PdNiSi (space group F-43m) | GGA-PBEsol | density ρ 7.611 g cm⁻³ | average distance from each atom to its closest neighbor 2.392 Å | unit-cell parameter a 5.525 Å | mean distance d_avg of the 4 nearest atoms from the Pd site 2.392 Å
NaLiS2 (space group P3m1) | GGA-PBEsol | density ρ 2.045 g cm⁻³ | average distance from each atom to its closest neighbor 2.436 Å | unit-cell parameter a 4.182 Å | c 20.16 Å
ScAlTe3 (space group P3m1) | r2SCAN+D3(BJ) | density ρ 4.803 g cm⁻³ | average distance from each atom to its closest neighbor 2.748 Å | unit-cell parameter a 4.139 Å | c 10.60 Å | mean distance d_avg of the 6 nearest atoms from the Al site 2.839 Å
Hg4Se3S (space group P-43m), +2.4% equibiaxial strain in (001) | GGA-PBEsol | density ρ 7.836 g cm⁻³ | average distance from each atom to its closest neighbor 2.611 Å | shortest bond length from S to its first coordination sphere 2.578 Å | first-shell S bond distance (max.) 2.578 Å | strain perpendicular to the (001) plane -3.714 %
CoAl (space group P213) | GGA-PBEsol | density ρ 6.076 g cm⁻³ | average distance from each atom to its closest neighbor 2.361 Å | unit-cell parameter a 4.545 Å | mean distance d_avg of the 13 nearest atoms from the Al site 2.610 Å; vs observed: CoAl (B2, Pm-3m): density = 6.14 g/cm³ (from lattice parameters)
Cd5HgSe6 (space group P-3m1) | GGA-PBEsol | density ρ 7.603 g cm⁻³ | average distance from each atom to its closest neighbor 2.819 Å | unit-cell parameter a 3.988 Å | c 19.60 Å | mean distance d_avg of the 6 nearest atoms from the Se site 2.823 Å
Ga3AlSb2As2 (space group P-4m2) | GGA-PBEsol | density ρ 5.074 g cm⁻³ | average distance from each atom to its closest neighbor 2.542 Å | unit-cell parameter a 4.178 Å | c 11.80 Å | mean distance d_avg of the 4 nearest atoms from the Sb site 2.625 Å
vanadium diphosphide (space group C2/m) | GGA-PBEsol | density ρ 4.714 g cm⁻³ | average distance from each atom to its closest neighbor 2.355 Å | unit-cell parameter a 8.380 Å | b 3.064 Å | c 7.095 Å | β angle of the conventional unit cell 119.2 degrees; vs observed: density = 4.557 g/cm³ (X-ray), a = 8.463, b = 3.105, c = 7.169 Å (Rietveld refinement of powder XRD, on the paper's own axes)
ZrSi3O8 (space group C2) | GGA-PBEsol | density ρ 2.334 g cm⁻³ | average distance from each atom to its closest neighbor 1.649 Å | unit-cell parameter a 7.497 Å | b 7.619 Å | c 7.559 Å | β angle of the conventional unit cell 90.03 degrees
K5CuSe3 (space group P-62m) | GGA-PBEsol | density ρ 2.646 g cm⁻³ | average distance from each atom to its closest neighbor 2.859 Å | unit-cell parameter a 8.631 Å | c 4.825 Å | mean distance d_avg of the 3 nearest atoms from the Cu site 2.395 Å
baddeleyite titanium dioxide | GGA-PBE | density ρ 4.435 g cm⁻³ | average distance from each atom to its closest neighbor 1.907 Å | unit-cell parameter a 4.855 Å | b 4.905 Å | c 5.105 Å | β angle of the conventional unit cell 100.3 degrees; vs observed: density = 4.72 g/cm³ (akaogiite)
LiAuCl2 (space group P3m1) | GGA-PBE | density ρ 4.836 g cm⁻³ | average distance from each atom to its closest neighbor 2.379 Å | unit-cell parameter a 3.978 Å | c 6.887 Å | mean distance d_avg of the 4 nearest atoms from the Au site 2.621 Å
ThGa (space group Cmcm) | r²SCAN | density ρ 9.736 g cm⁻³ | average distance from each atom to its closest neighbor 2.875 Å | unit-cell parameter a 4.433 Å | b 11.30 Å | c 4.110 Å | mean distance d_avg of the 2 nearest atoms from the Ga site 2.622 Å
TiReS2Te2 (space group P3m1) | r2SCAN+D3(BJ) | density ρ 6.877 g cm⁻³ | average distance from each atom to its closest neighbor 2.519 Å | unit-cell parameter a 3.477 Å | c 12.76 Å | mean distance d_avg of the 6 nearest atoms from the Re site 2.547 Å
fluorite-type platinum dialuminide (space group Fm-3m) | GGA-PBE | density ρ 7.843 g cm⁻³ | average distance from each atom to its closest neighbor 2.578 Å | unit-cell parameter a 5.953 Å | mean distance d_avg of the 4 nearest atoms from the Al site 2.578 Å; vs observed: density = 7.963 g/cm³ (X-ray), a = 5.912 Å (anti-CaF2 type, powder XRD with LaB6 standard)
Hf2NbTiO8 (space group P-42m), -0.75% equibiaxial strain in (001) | GGA-PBEsol (remark: doubtful: the cells may be in different spin or electronic states, so their differences needn't come from the stated change) | density ρ 8.359 g cm⁻³ | average distance from each atom to its closest neighbor 1.957 Å